Computed values

Within PBEsol, AgO (P42/mmc, tetragonal) ((001) plane strained biaxially by +0.8%) is found to have a theoretical band-gap energy of 0.00 eV. Experimentally, unstrained AgO (P21/c) has a band gap of 1.1 eV (upper end of a quoted experimental range).
beta-Ti3Au (Pm-3n) (+1.6% biaxial strain in the (001) plane) was studied in r2SCAN, where its theoretical band-gap energy equals 0.00 eV. When unstrained Ti3Au (A15, Pm-3n) is measured, the band gap is 0 eV (a metal, no gap).
ordered AlP0.5As0.5 (R3m, rhombohedral) was studied in HSE06+D3(BJ), where its theoretical band-gap energy equals 2.07 eV.
Within BLYP, Ru4HfTaSi4 (P4/mmm, tetragonal) (at the lattice parameters of Ru4HfZrSi4) is found to have a theoretical band-gap energy of 0.00 eV.
Within PBE, Lu2VCrO6 (P4/mmm) is found to have a theoretical band-gap energy of 0.00 eV.
Within HSE06, Al2AsSb (P-4m2) (on the lattice of Ga2AsSb) is found to have a theoretical band-gap energy of 1.31 eV.
An atomically thin sheet of Sb2Te3 was studied in HSE06@PBE, where its theoretical band-gap energy equals 1.03 eV.
Within rev-vdW-DF2, Ba2YNbO6 (Fm-3m, cubic) ((111) plane strained biaxially by +2%) is found to have a theoretical band-gap energy of 2.71 eV. Experimentally, unstrained Ba2YNbO6 (Fm-3m) has a band gap of 3.8 eV (powder, diffuse reflectance).